First-principles data

According to GGA-PBE, Cd2Bi (space group P63/mmc) (at 3 GPa) has a unit-cell edge length a of 5.367 Å, a c lattice constant of 6.139 Å, a D_calc of 9.409 g/cm3, a nearest-neighbor distance averaged over all atoms of 3.069 Å, a shortest Cd–X distance (X in the first shell) of 3.069 Å and a longest Cd–X distance (X = first-shell neighbor) of 3.458 Å.
According to GGA-PBE, the indium gallium aluminum phosphide InGaAl₂P₄ (space group P4̄2m) (-1.2% uniaxial strain along [001]) has a unit-cell edge length a of 5.644 Å, a c lattice constant of 5.533 Å, a D_calc of 3.415 g/cm3, a nearest-neighbor distance averaged over all atoms of 2.411 Å, a shortest In–X distance (X in the first shell) of 2.534 Å and a longest In–X distance (X = first-shell neighbor) of 2.534 Å.
According to DFT-LDA, marcasite FeS2 (space group Pnnm) (+1% biaxial strain in the (001) plane) has a unit-cell edge length a of 4.391 Å, a b-axis lattice constant of 5.362 Å, a c lattice constant of 3.309 Å, a D_calc of 5.113 g/cm3, a nearest-neighbor distance averaged over all atoms of 2.201 Å and a shortest Fe–X distance (X in the first shell) of 2.201 Å. Experimentally, FeS2 (Pnnm) has a = 4.445, b = 5.425, c = 3.386 Å (diffraction, on the paper's own axes). Experimentally, unstrained FeS2 (marcasite, Pnnm) has a density of 4.885 g/cm³ (298 K).
At the GGA-PBEsol level, Hg₄SeTe₂S (space group Aem2) shows a unit-cell edge length a of 8.876 Å, a b-axis lattice constant of 8.851 Å, a c lattice constant of 12.52 Å, a D_calc of 7.895 g/cm3, a nearest-neighbor distance averaged over all atoms of 2.648 Å and a shortest Te–X distance (X in the first shell) of 2.806 Å.
At the GGA-PBE level, CoCu (space group P-6m2) shows a unit-cell edge length a of 2.495 Å, a c lattice constant of 4.251 Å, a D_calc of 8.872 g/cm3 and a nearest-neighbor distance averaged over all atoms of 2.495 Å.
At the r²SCAN level, moganite (SiO2) (space group C2/c) (+2% uniaxial strain along [001]) shows a unit-cell edge length a of 13.88 Å, a b-axis lattice constant of 4.855 Å, a c lattice constant of 8.898 Å, a D_calc of 2.587 g/cm3, a nearest-neighbor distance averaged over all atoms of 1.612 Å and a shortest Si–X distance (X in the first shell) of 1.611 Å. In the lab, unstrained SiO2 (hexagonal) shows a density of 2650 kg/m³ (298 K).
At the GGA-PBE level, NaPt3Al (space group P6/mmm) (-1% uniaxial strain along [0001]) shows a unit-cell edge length a of 5.527 Å, a c lattice constant of 6.603 Å, a D_calc of 12.08 g/cm3, a nearest-neighbor distance averaged over all atoms of 2.619 Å, a shortest Pt–X distance (X in the first shell) of 2.488 Å and a longest Pt–X distance (X = first-shell neighbor) of 2.488 Å.
At the r²SCAN level, a two-dimensional crystal of In₄TeSeS₂ (-2% uniaxial strain in its plane, at right angles to a shortest lattice vector) shows a unit-cell edge length a of 4.064 Å, a b-axis lattice constant of 6.814 Å, a nearest-neighbor distance averaged over all atoms of 2.581 Å, a vertical height h between the lowest and highest atoms of 5.647 Å, a shortest Te–X distance (X in the first shell) of 2.807 Å and a longest Te–X distance (X = first-shell neighbor) of 2.809 Å.
At the r²SCAN level, TiV2 (space group Fd-3m) (-1.5% uniaxial strain along [111]) shows a unit-cell edge length a of 7.100 Å, a D_calc of 5.561 g/cm3, a nearest-neighbor distance averaged over all atoms of 2.633 Å, a shortest Ti–X distance (X in the first shell) of 2.918 Å, a longest Ti–X distance (X = first-shell neighbor) of 3.094 Å and a mean ε_trans of 0.881 %.
According to GGA-PBE, the lead hafnium titanium oxide Pb₂HfTiO₆ (space group P4/mmm) has a unit-cell edge length a of 4.082 Å, a c lattice constant of 8.076 Å, a D_calc of 9.091 g/cm3 and a nearest-neighbor distance averaged over all atoms of 2.161 Å.
At the r²SCAN level, Ge2Sb2Se2Te3 (space group Cm) (+1% uniaxial strain along [100]) shows a unit-cell edge length a of 13.65 Å, a b-axis lattice constant of 5.910 Å, a c lattice constant of 9.686 Å, a D_calc of 5.582 g/cm3, a nearest-neighbor distance averaged over all atoms of 2.712 Å and a shortest Sb–X distance (X in the first shell) of 2.711 Å.
According to GGA-PBE, the bismuth selenide BiSe (space group Fm3̄m) (at 1 GPa) has a unit-cell edge length a of 6.126 Å, a D_calc of 8.319 g/cm3, a nearest-neighbor distance averaged over all atoms of 3.063 Å, a shortest Bi–X distance (X in the first shell) of 3.063 Å, a longest Bi–X distance (X = first-shell neighbor) of 3.063 Å and a ΔV/V0 of -1.770 %. As measured, BiSe (P-3m1) at ambient pressure has a density of 7.98 g/cm³. As measured, BiSe (halite, Fm-3m) at ambient pressure has a = 5.99 Å (298 K).
At the r²SCAN+D3(BJ) level, the niobium tungsten sulfide NbW₃S₈ (space group Imm2) (-3% biaxial strain in the (010) plane) shows a unit-cell edge length a of 3.114 Å, a b-axis lattice constant of 24.70 Å, a c lattice constant of 5.400 Å, a D_calc of 7.203 g/cm3, a nearest-neighbor distance averaged over all atoms of 2.393 Å and a shortest S–X distance (X in the first shell) of 2.387 Å.
According to GGA-PBEsol, C15 ZrW₂ (-1.2% uniaxial strain along [111]) has a unit-cell edge length a of 7.566 Å, a D_calc of 14.08 g/cm3, a nearest-neighbor distance averaged over all atoms of 2.812 Å, a shortest W–X distance (X in the first shell) of 2.661 Å, a longest W–X distance (X = first-shell neighbor) of 2.689 Å and a mean ε_trans of 0.383 %. Measurements on unstrained ZrW2 (Cu2Mg type, Fd-3m) find a density of 14.31 g/cm³. Measurements on unstrained ZrW2 (MgCu2 type (C15), Fd-3m) find a = 7.619 Å.
According to GGA-PBE, Dy₃Ni₂As₂P₂ (space group C2/c) has a unit-cell edge length a of 11.60 Å, a b-axis lattice constant of 9.491 Å, a c lattice constant of 6.494 Å and a conventional unit cell angle β of 101.9 deg.
According to GGA-PBEsol, the lanthanum gold copper selenide La₂AuCuSe₄ (space group Pma2) (-3.6% biaxial strain in the (001) plane) has a unit-cell edge length a of 7.418 Å, a b-axis lattice constant of 7.316 Å, a c lattice constant of 6.692 Å, a D_calc of 7.812 g/cm3, a nearest-neighbor distance averaged over all atoms of 2.597 Å and a shortest Se–X distance (X in the first shell) of 2.395 Å.
At the GGA-PBEsol level, InGaPAs (space group I2₁2₁2₁) shows a unit-cell edge length a of 5.748 Å, a b-axis lattice constant of 5.751 Å, a c lattice constant of 11.59 Å, a D_calc of 5.036 g/cm3, a nearest-neighbor distance averaged over all atoms of 2.444 Å and a shortest Ga–X distance (X in the first shell) of 2.385 Å.
According to GGA-PBEsol, β-Ge₃N₄ (+1% biaxial strain in the (0001) plane) has a unit-cell edge length a of 8.137 Å, a c lattice constant of 3.071 Å, a D_calc of 5.166 g/cm3, a nearest-neighbor distance averaged over all atoms of 1.845 Å, a shortest Ge–X distance (X in the first shell) of 1.844 Å and a longest Ge–X distance (X = first-shell neighbor) of 1.862 Å. Experiment gives unstrained Ge3N4 (phase not stated) a density of 5.25 g/cm³ (300 K). Experiment gives unstrained Ge3N4 (β, P63/m) a = 8.028, c = 3.077 Å.
According to PBE+U, the barium chromium tantalum oxide BaCr₂Ta₂O₉ (space group Cmc2₁) has a unit-cell edge length a of 24.48 Å, a b-axis lattice constant of 5.607 Å and a c lattice constant of 5.575 Å.
At the GGA-PBEsol level, the scandium lead tantalum oxide ScPb₂TaO₆ (space group Pmm2) shows a unit-cell edge length a of 4.032 Å, a b-axis lattice constant of 5.769 Å, a c lattice constant of 5.844 Å, a D_calc of 8.996 g/cm3, a nearest-neighbor distance averaged over all atoms of 2.081 Å and a shortest Pb–X distance (X in the first shell) of 2.292 Å.
At the GGA-PBEsol level, CaCu5-type LaCo5 (space group P6/mmm) (-1.5% uniaxial strain along [1-100]) shows a unit-cell edge length a of 4.882 Å, a c lattice constant of 3.938 Å, a D_calc of 8.756 g/cm3, a nearest-neighbor distance averaged over all atoms of 2.485 Å, a shortest Co–X distance (X in the first shell) of 2.398 Å and a longest Co–X distance (X = first-shell neighbor) of 2.484 Å. Experiment gives unstrained LaCo5 (P6/mmm) a = 5.109, c = 3.97 Å (diffraction) and a density of 8.03 g/cm³ (X-ray density).
At the GGA-PBEsol level, the indium copper oxide InCu₃O₂ (space group R3̄m) (at 7.5 GPa) shows a unit-cell edge length a of 5.476 Å, a c lattice constant of 9.643 Å, a D_calc of 6.713 g/cm3, a nearest-neighbor distance averaged over all atoms of 1.904 Å, a shortest O–X distance (X in the first shell) of 1.824 Å and a longest O–X distance (X = first-shell neighbor) of 1.824 Å.
At the GGA-PBEsol level, the iron cobalt boride FeCoB₂ (space group I4̄m2) shows a unit-cell edge length a of 2.909 Å, a c lattice constant of 14.56 Å, a D_calc of 7.354 g/cm3 and a nearest-neighbor distance averaged over all atoms of 1.941 Å.
At the GGA-PBEsol level, the indium gallium phosphide InGaP₂ (space group Pmn2₁) (+1% uniaxial strain along [100]) shows a unit-cell edge length a of 4.029 Å, a b-axis lattice constant of 8.019 Å, a c lattice constant of 5.622 Å, a D_calc of 4.507 g/cm3, a nearest-neighbor distance averaged over all atoms of 2.397 Å and a shortest In–X distance (X in the first shell) of 2.521 Å.